BLYP gives CuBiNF in P3m1 a calculated band gap of 0.5 eV.
As measured, unstrained SrTiO3 (Pm-3m) has a volume of 11.91 Å³/atom (diffraction). PBEsol gives cubic STO in Pm-3m (uniaxially strained by -0.8% along [110]) a volume of 12 Å³/atom.
rev-vdW-DF2 gives HgCdS2 in P3m1 a shear modulus (Hill average) of 13.91 GPa, a Young's modulus (Hill average) of 38.47 GPa, an elastic constant C11 of 74.29 GPa, an elastic constant C12 of 48.16 GPa, an elastic constant C13 of 39.65 GPa and an elastic constant C33 of 87.02 GPa.
As measured, unstrained Cs2PdCl6 (Fm-3m) has a highest zone-centre phonon of 338 cm⁻¹ (powder, far-infrared ATR peak). r2SCAN predicts that vacancy-ordered double perovskite Cs2PdCl6 in Fm-3m (on the lattice of Cs2PdBr6) (remark: without LO-TO splitting) has a highest zone-center phonon frequency of 325 cm-1.
PBEsol gives GeSi5N8 in I-4 (remark: doubtful) a hole mass (harmonic mean over directions) of 1.287 m_e.
r2SCAN gives CaSrTi2O6 in P4mm a volume of 12 Å³/atom.
As measured, PtAl2 (Fm-3m) has a density of 7.963 g/cm³ (X-ray) and a = 5.92 Å (cF12). PBE gives CaF2-type platinum dialuminide a density of 7.843 g/cm³, a mean distance to the nearest neighbour of 2.578 Å, a lattice constant a of 5.953 Å and a mean distance from the Pt site to its 8 nearest neighbours of 2.578 Å.
PBEsol gives an isolated sheet of VSnS4 (in-plane strain: -2%, biaxial) a net magnetic moment of 0.1 μB/atom.
PBEsol+U predicts that Cu2InAlO4 in P2/m (-1.6% biaxial strain in the (001) plane) has a mean electron effective mass of 0.46 m_e.
PBE predicts that Ba2HfVO6 in P4/mmm (on the lattice of Ba2TiVO6) has a net magnetic moment of 0.1 μB/atom.
PBEsol gives TiVMnCo in P4mm a density of 7.349 g/cm³, a mean distance to the nearest neighbour of 2.477 Å, a lattice constant a of 2.891 Å, a lattice constant c of 5.751 Å and a mean distance from the Co site to its 14 nearest neighbours of 2.673 Å.
PBE predicts that Ti5Nb in Pmmm ((010)-plane biaxial strain: +2.4%, cell clamped out of plane) (remark: doubtful) has an energy relative to the unstrained cell of 12.83 meV/atom.
MACE-MPA-0 (machine-learned potential) gives TaAl in P4/mmm a volume of 17 Å³/atom.
r2SCAN gives YFe3 in R-3m (-2.4% equibiaxial strain in (0001)) a volume of 15 Å³/atom.
MACE-MPA-0 (machine-learned potential) predicts that TiNbC2 in P4/mmm (pressure: 3 GPa) has a lowest optical phonon at the zone centre (negative if imaginary) of 216.1 cm⁻¹.
PBE+U predicts that BeGd2Ge3 in Fmmm has a volume of 20 Å³/atom.
r2SCAN predicts that chalcopyrite cadmium germanium arsenide has a volume of 25 Å³/atom.
PBEsol gives HfNbO4 in P21 a mean distance from the Nb site to its 7 nearest neighbours of 2.102 Å.
MACE-MPA-0 (machine-learned potential) predicts that Fe2IrPd3Ni2 in Pmmm has a lowest optical phonon at the zone centre (negative if imaginary) of 93.70 cm⁻¹.
HSE06@PBE gives lithium sodium sulfate in P63 a calculated band gap of 6.6 eV.
Experiment gives unstrained GaAs (F-43m) a band gap of 1.43 eV (bulk). PBE0@PBE gives zinc blende gallium arsenide (applied [110]–[001] shear of +2.25%) a calculated smallest direct gap of 1.683 eV.
In the lab, unstrained FeB (FeB type, Pnma) shows a saturation moment per atom of 0.56 μB (bulk magnetic measurements). PBE predicts that β-iron monoboride (+2.4% equibiaxial strain in (001)) has a net magnetic moment of 0.6 μB/atom.
PBEsol gives Ga4SbAs3 in P-43m (uniaxially strained by +3% along [110]) a volume of 24 Å³/atom.
PW91 gives NiCoAl in F-43m (-2.25% equibiaxial strain in (001)) a calculated band gap of 0.0 eV.